Computed values

Crystal	Space group	System	Method	Remark	Result	measured
ordered Mg0.25Zn0.75O	Cm, No. 8	-	rSCAN	doubtful: it includes the strain energy of another functional's geometry	energy of formation -2.00 eV per atom	-
Ge2SiN4	R3m, No. 160	-	WC	doubtful: it includes the strain energy of another functional's geometry	energy of formation -0.40 eV per atom	-
ordered AlP0.5As0.5	R3m, No. 160	uniaxial ε_[11-20] = +1.5%, ε_⊥ = 0	GGA-PBE	-	lowest optical phonon at the zone centre (negative if imaginary) 90.84 cm⁻¹	-
ScY	P-6m2, No. 187	under biaxial strain of -1.2% in the (0001) plane	GGA-PBEsol	-	volume 26.9 Å³ per atom	-
AsMn2SbO6	R3m	-1.5% biaxial strain in the (0001) plane	GGA-PBE	-	strain normal to the (0001) plane 1.135 %	-
ordered Hg0.5Zn0.5S	P3m1, No. 156	-	DFT-LDA	doubtful: it includes the strain energy of another functional's geometry	energy of formation -0.54 eV per atom	-
cubic BaTiO3	Pm-3m	-	r²SCAN	-	density 6.077 g/cm³; mean distance to the nearest neighbour 2.163 Å; lattice constant a 3.994 Å; shortest distance from Ti to another atom 1.997 Å	density 6 g/cm³ (cubic perovskite), a = 4.009 Å (cubic, phase above 120 C)
ordered Ge0.5Si0.5SSe	C2, No. 5	uniaxial strain ∥ [001]: -0.5%	GGA-PBEsol	doubtful	hole mass (harmonic mean over directions) 1.057 m_e	-
ScCsPBr	R3m, No. 160	-	GGA-PBE	-	shear modulus (Hill average) 15.86 GPa; Young's modulus (Hill average) 40.70 GPa; elastic constant C11 53.43 GPa; elastic constant C12 22.38 GPa; elastic constant C13 16.59 GPa	-
tantalum monoarsenide	I4_1md, No. 109	-	DFT-LDA	-	shear modulus (Hill average) 102.3 GPa; Young's modulus (Hill average) 262.1 GPa; elastic constant C11 321.5 GPa; elastic constant C12 176.7 GPa; elastic constant C13 136.6 GPa; elastic constant C33 267.9 GPa	-
ordered Sn0.2Si0.8C	Imm2, No. 44	-	GGA-PBE	-	volume 11.5 Å³ per atom	-
PbSr	Cmcm, No. 63	-	r²SCAN	-	volume 36.6 Å³ per atom	volume 35.66 Å³/atom (diffraction)
MoTiS4	P-6m2, No. 187	-	LAK	doubtful: the average over energy may be far from the value at the Fermi level itself, and can even change the other way	density of states within about 0.2 eV of the Fermi level 0.138 states/eV per atom	-
strontium diiodide	Fm-3m, No. 225	biaxially strained by +3% in the (001) plane, cell otherwise fixed	GGA-PBE	-	hole mass (harmonic mean over directions) 0.652 m_e; energy relative to the unstrained cell 10.64 meV/atom; mean in-plane stress, positive in tension 1.484 GPa	-
ordered Hf0.5Zr0.5S2	P2/m, No. 10	under biaxial strain of -1% in the (100) plane	r2SCAN+rVV10	doubtful	mean electron mass 0.53 electron masses	-
ordered In0.75Ga0.25S	P3m1, No. 156	-	PBE+D3(BJ)	-	volume 24.9 Å³ per atom	-